DFT results

At the r²SCAN level, HfTi5C5 (C2/m) shows a V/N of 11.6 Å³/atom.
According to r²SCAN, Zr₃Pd₄ (R-3) has a V/N of 18.1 Å³/atom.
At the r2SCAN+U+rVV10 level, MnMo₃Sb₄O₄F₃₆ (P1) shows a formation energy of -2.35 eV atom⁻¹.
At the r²SCAN level, gamma-brass (Cu₅Zn₈) shows a ρ_calc of 8.37 g/cm^3, an energy relative to competing phases of -13 meV per atom, a cohesive energy per atom of 2.53 eV atom⁻¹ and a D(EF) of 0.15 per eV per atom.
According to r²SCAN, the (11-21) surface of Sc₃Rh₂Hg₃ (P-62m) has a surface energy per unit area of 1.14 J m⁻².
According to r2SCAN+rVV10, the (121) surface of InPS₄ (I-4) has a surface energy per unit area of 0.47 J m⁻².
According to r2SCAN+U, GaV₃O₈ (Cm) has a computed minimum direct band gap of 0.76 eV.
According to r2SCANh, YHf₅N₄ (C2/m) has a ρ_calc of 11.89 g/cm^3 and an energy relative to competing phases of 116 meV per atom.
At the r²SCAN level, Ca₁₉Ag₈N₇ (Fm-3m) shows a magnetic moment of 0.00 μB per atom.
At the r²SCAN level, η-TiNi₃ (P6₃/mmc) shows a formation energy of -0.47 eV atom⁻¹. Experiment gives it a formation enthalpy of -175 kJ/mol (solution calorimetry in liquid Al).
At the r²SCAN level, NdSbSe (Pnma) shows a ρ_calc of 7.03 g/cm^3, an energy relative to competing phases of -76 meV per atom and a D(EF) of 0.02 per eV per atom.
According to HSEsol, CaMg₁₂Cd₃Te₁₆ (I-43m) has a computed band gap with SOC of 2.61 eV, a ρ_calc of 4.16 g/cm^3 and an energy relative to competing phases of 26 meV per atom.
At the band alignment in G0W0 (on r2SCAN's bands) level, the (100) surface of MgAl₂O₄ spinel (Fd-3m) (remark: a learned potential puts a cut that couldn't be used 0.15 J/m² lower) shows a G0W0 ionization potential of the most stable surface of 8.81 eV and a G0W0 electron affinity of -0.01 eV.
At the r2SCAN+rVV10 level, CaCd₂P₂ (P-3m1) shows a B0 of 65 GPa.
At the r²SCAN level, Sc₂InS (P6₃/mmc) shows a G-modulus of 50 GPa and a Young's modulus of 125 GPa.
At the r²SCAN level, PrMgSn (Pnma) shows a ρ_calc of 5.73 g/cm^3, an energy relative to competing phases of 21 meV per atom and a D(EF) of 0.46 per eV per atom.
According to DFT-LDA, the (041) surface of ZrBi (Cmcm) has a surface energy per unit area of 1.10 J m⁻².
At the r²SCAN level, interstitial N in TiW7 (Im-3m) shows an interstitial nitrogen binding energy of 0.31 eV, a partial atomic volume of a single added N atom of 7.2 Å^3 and a change in total magnetic moment of the cell on adding one N atom of 0.00 μB.
At the r²SCAN level, the (010) surface of LiNb₇O₁₂ (P2₁/c) shows an energy of adsorption Ead of H bound to an anion of -0.36 eV.
According to HSE, Li16Mn7MoTe8O48 (R3) has a V/N of 9.5 Å³/atom.
According to r²SCAN, Ba2Ir3O9 (I23) has a V/N of 15.1 Å³/atom.
At the r2SCAN+rVV10 level, the (100) surface of BiScS₂ (P2₁/m) shows a work function of 4.50 eV.
According to learned potential, on a structure that it relaxed and DFT didn't, the (0001) surface of Y₃MnAu₅ (R-3) (slab: large) has a H adsorption energy from a machine-learned potential (geometry optimized with that potential, not DFT) of -0.218 eV.
At the r²SCAN level, Sr₂Zr₇O₁₆ (R-3) shows a ρ_calc of 5.57 g/cm^3, an energy relative to competing phases of -5 meV per atom and a cohesive energy per atom of 7.24 eV atom⁻¹.
At the RPBE level, the (001) surface of AgGeSiP₃ (Cm) shows an Ead of N using RPBE of 0.88 eV.
According to revTPSS, Co₂GaGe₂ (P-3m1) has a V/N of 13.3 Å³/atom.
According to a search for surface states (r2SCAN), Ba₄MgSi₂N₆ (Fddd) has a computed intrusion of empty surface bands into the bulk gap of 0.87 eV, a computed extension of filled surface states into the gap from the valence band edge of 0.00 eV and a computed energy range of the band gap covered by surface states of 0.87 eV.
At the r²SCAN level, ErNi2Ge2 (I4/mmm) shows a formation energy of -0.71 eV atom⁻¹.
At the r2SCAN+U+rVV10 level, CoMoTeO₆ (P2₁2₁2) shows a ρ_calc of 5.44 g/cm^3 and an energy relative to competing phases of 12 meV per atom.
At the r²SCAN level, Sr₁₄Sn₃As₁₂ (R3) shows a V/N of 29.8 Å³/atom.
At the r²SCAN level, the (11-22) surface of Ti₅Ga₃Al (P6₃/mcm) (remark: perhaps lowered by a distortion) shows a surface energy per unit area of 1.71 J m⁻².
At the r²SCAN level, the (02-21) surface of Ga₃O₃(AsO₄) (R3m) (remark: may be polar) shows a surface energy per unit area of 1.33 J m⁻².